First-principles data

Ga2O3 in R3m by DFT (r2SCAN) (remark: without LO-TO splitting) -> maximum zone-center phonon frequency (no LO-TO splitting) 720 1/cm [expt.: Ga2O3 (β, C2/m): highest zone-centre phonon 772 cm⁻¹ (298 K, Ag(10), highest Raman-active mode)]
MnFe2Ni9 in P4/mmm, ε_biax = +1.6% in the (001) plane by MEAM (force field) -> mean atomic volume 11.4 Å3/atom
ScYAl2O6 in R32 by MACE-MPA-0 (machine-learned potential) -> mean atomic volume 10.0 Å3/atom
Si3Ge5 in P-43m by rSCAN -> lowest zone-center optical phonon frequency (negative if imaginary) 95.88 1/cm
ordered Hf0.25Ti0.75O2 in Cm, ε_biax = -2.25% in the (001) plane by PET-OMAD-S (machine-learned potential) -> mean atomic volume 12.2 Å3/atom
Zr2HF in P-4m2, at 6 GPa by DFT (PBE) -> near-Fermi-level density of states (DOS, window half-width ≈ 0.2 eV) 0.439 states/eV per atom, average electron speed at the Fermi level 3.370 10⁵ m/s
ordered W0.5Mo0.5 in R-3m, at 9 gigapascals by SevenNet-l3i5 (machine-learned potential) (remark: doubtful: it relaxed to a cell whose proportions differ from the given one's by over 8%; without LO-TO splitting) -> maximum zone-center phonon frequency (no LO-TO splitting) 183 1/cm
In2Al3B3N8 in Pm by r²SCANh -> computed direct gap Eg,dir 3.108 eV
Ti3Rh5 in Pbam, shear strain of +2.25% between the [100] and [001] directions by DFT (r2SCAN) -> mean NN distance 2.552 Å, minimum first-shell coordination distance d_min of Rh 2.518 Å, first-shell Rh bond distance (max.) 2.993 Å
NaCl-type GaN by PET-MAD-S 1.6+D3(BJ) (machine-learned potential) -> energy difference ΔE with respect to the wurtzite phase 438.7 meV/atom
η2-AlCu, uniaxially strained by -0.8% along [100] by EAM (force field) -> mean atomic volume 13.4 Å3/atom [expt.: unstrained AlCu (C2/m): volume 14.03 Å³/atom (diffraction)]
FePtNi2 in Pmm2 by SevenNet-0 (machine-learned potential) -> modulus of rigidity (Hill average) 50.05 GPa, Hill-averaged Young's modulus 135.0 GPa, Hill-averaged Poisson ratio 0.349, longitudinal sound velocity vl (polycrystalline) 4.165 km s⁻¹, shear sound speed (polycrystalline) 2.007 km s⁻¹, θD^el 290.9 K
HfZrTiN3 in P3m1, uniaxially strained by +0.8% along [11-20] by DFT (PBEsol) -> computed electronic band gap 0.00 eV
Pt3NiAl4 in R3, +1% uniaxial strain along [1-100] by PET-MAD-S 1.6 (machine-learned potential) -> mean atomic volume 14.0 Å3/atom
SnSeTe in P6_3mc by rev-vdW-DF2 -> mean atomic volume 28.2 Å3/atom
t-ZrO2, ε_biax = +1.5% in the (001) plane by DFT (PBE) -> mean atomic volume 11.8 Å3/atom [expt.: unstrained ZrO2 (P42/nmc): volume 11.13 Å³/atom (diffraction)]